First-principles data

* antigorite m = 17 (Mg48Si34O85(OH)62): BLYP, Reuss's bound, as under hydrostatic pressure bulk modulus K 42 GPa
* cubic STO: optB88-vdW bulk modulus K 179 GPa [experiment: bulk modulus = 177 GPa (cubic perovskite, resonant ultrasound spectroscopy)]
* Cs2W3O9(TeO3) (space group P63, No. 173): optB86b-vdW, Reuss's bound, as under hydrostatic pressure bulk modulus K 49 GPa
* calcite-type manganese carbonate: GGA-PBEsol bulk modulus K 108 GPa [experiment: bulk modulus = 107 GPa (calcite structure, powder, 300 K, high-pressure energy-dispersive XRD)]
* Ta2AlC MAX phase (space group P63/mmc, No. 194): LAK bulk modulus K 206 GPa [experiment: bulk modulus = 251 GPa (by compression in a diamond-anvil cell)]
* fluorite thoria: r²SCAN bulk modulus K 200 GPa [experiment: bulk modulus = 193 GPa (298 K)]
* h-lutetium manganite (space group P63cm, No. 185): r2SCAN+U bulk modulus K 175 GPa
* Ni3Sn4 (space group C2/m, No. 12): optB86b-vdW bulk modulus K 106 GPa